Simulation summary

GGA-PBEsol gives SrCaRu2O6 (space group I-42m) (remark: doubtful) a maximum local spin moment of 1.101 Bohr magnetons.

PBE+U gives Sr2LuCr3O8 (space group P4/mmm) a maximum local spin moment of 2.840 Bohr magnetons.

GGA-PBE gives tetragonal RhCoPt<sub>2</sub> (space group P4/mmm) a maximum local spin moment of 1.940 Bohr magnetons.

LDA gives tetragonal gadolinium copper oxide (Gd<sub>2</sub>CuO<sub>4</sub>) (space group I4/mmm) a maximum local spin moment of 6.770 Bohr magnetons.

rSCAN predicts that rhombohedral dimanganese trisulfide (Mn<sub>2</sub>S<sub>3</sub>) (space group R-3c) (remark: not the ground state) has a maximum local spin moment of 3.864 Bohr magnetons.

PBE+U gives orthorhombic InCrO<sub>3</sub> (space group Pna2<sub>1</sub>) (spins ferromagnetic) a maximum local spin moment of 2.995 Bohr magnetons. In experiments on InCrO3 (Pnma), the ordered moment is 2.5 μB (for Cr, 1.5 K, neutron powder diffraction).

GGA-PBEsol gives rhombohedral NiBi<sub>2</sub>PbO<sub>6</sub> (space group R3) a maximum local spin moment of 1.505 Bohr magnetons.

GGA-PBE gives rhombohedral CrAl<sub>3</sub>O<sub>6</sub> (space group R3) (at 1.5 GPa) a maximum local spin moment of 2.382 Bohr magnetons.

r²SCAN gives orthorhombic RbLiCrO<sub>3</sub> (space group Cmcm) a maximum local spin moment of 2.030 Bohr magnetons.

r²SCAN gives triclinic nickel(II) metavanadate a maximum local spin moment of 1.650 Bohr magnetons.

PBE+U gives triclinic Li<sub>5</sub>Zr<sub>2</sub>Co<sub>3</sub>O<sub>10</sub> (space group P1) a maximum local spin moment of 3.070 Bohr magnetons.

GGA-PBE predicts that cubic Mo<sub>4</sub>AlS<sub>8</sub> (space group F-43m) (-0.75% biaxial strain in the (001) plane) has a maximum local spin moment of 0.000 Bohr magnetons.

GGA-PBE predicts that NiAs-type manganese(II) selenide (+3% biaxial strain in the (0001) plane) has a maximum local spin moment of 3.989 Bohr magnetons, an energy difference ΔE with respect to the unstrained lattice of 10.35 meV per atom and a mean in-plane normal stress in the tension-positive convention of 3.123 GPa.

PW91 gives cubic MgNiO<sub>2</sub> (space group Fd-3m) (on the lattice of FeNiO2) a maximum local spin moment of 1.549 Bohr magnetons.

GGA-PBE predicts that cubic V<sub>2</sub>Co<sub>21</sub>C<sub>6</sub> (space group Fm-3m) has a maximum local spin moment of 1.590 Bohr magnetons.

PBE+U predicts that monoclinic Rb<sub>3</sub>MnO<sub>3</sub> (space group P2<sub>1</sub>/c) has a maximum local spin moment of 3.750 Bohr magnetons.

GGA-PBE gives tetragonal Rb<sub>3</sub>CrF<sub>6</sub> (space group I4/mmm) a maximum local spin moment of 2.703 Bohr magnetons.

PBE+U predicts that orthorhombic CsGaMnO<sub>4</sub> (space group Imm2) has a maximum local spin moment of 3.140 Bohr magnetons.

r²SCAN gives RbFeB3O6 (space group P-1) a maximum local spin moment of 3.630 Bohr magnetons.

WC predicts that B2 MnPd (space group Pm-3m) (remark: doubtful: the cells may differ in a second way, such as a distortion that only some of them made, so their differences needn't come from the stated change) has a maximum local spin moment of 3.780 Bohr magnetons. In the lab, MnPd (P4/mmm) shows an ordered moment of 4.4 μB (for Mn, neutron diffraction).

HSEsol gives TiBiSc2O6 (space group R3, rhombohedral) a maximum local spin moment of 0.505 Bohr magnetons.

GGA-PBE gives tetragonal Hf<sub>4</sub>MnSb (space group P4/mcc) a maximum local spin moment of 0.000 Bohr magnetons.

PBE+U gives MnZn4S5 (space group P3m1) (P3m1 order with 10% unlike pairs) a maximum local spin moment of 4.563 Bohr magnetons.

vdW-DF2 gives monoclinic VCl<sub>2</sub>Br<sub>2</sub> (space group Cm) (at 3 GPa) a maximum local spin moment of 1.288 Bohr magnetons.

LDA gives monoclinic CoNiO<sub>2</sub> (space group P2/m) (-2.4% biaxial strain in the (001) plane) a maximum local spin moment of 2.198 Bohr magnetons, an energy difference ΔE with respect to the unstrained lattice of 14.40 meV per atom and a mean in-plane normal stress in the tension-positive convention of -12.04 GPa.

r²SCAN predicts that orthorhombic BaLuV<sub>2</sub>O<sub>6</sub> (space group Cmmm) has a maximum local spin moment of 1.410 Bohr magnetons.

GGA-PBE gives O3-lithium chromite (remark: not the ground state) a maximum local spin moment of 3.054 Bohr magnetons. When it is measured, the ordered moment is 2.68 μB (for Cr, neutron diffraction).

SCAN predicts that tetragonal PbVO<sub>3</sub> (spins ferromagnetic) has a maximum local spin moment of 0.988 Bohr magnetons.

PBE+U predicts that Ag2MnO2F (space group P-3m1) has a maximum local spin moment of 4.110 Bohr magnetons.

GGA-PBE gives Lu3Fe6Ni2Ga (space group P63/mmc) a maximum local spin moment of 2.080 Bohr magnetons.

GGA-PBE gives TaFeP (space group Pnma) a maximum local spin moment of 0.000 Bohr magnetons.

GGA-PBEsol gives rhombohedral ScBi<sub>2</sub>FeO<sub>6</sub> (space group R3) (+4.5% shear strain between [11-20] and [0001]) (remark: not the ground state) a maximum local spin moment of 3.673 Bohr magnetons, an energy difference ΔE with respect to the unstrained lattice of 3.240 meV per atom and a shear component of the stress tensor of 1.776 GPa.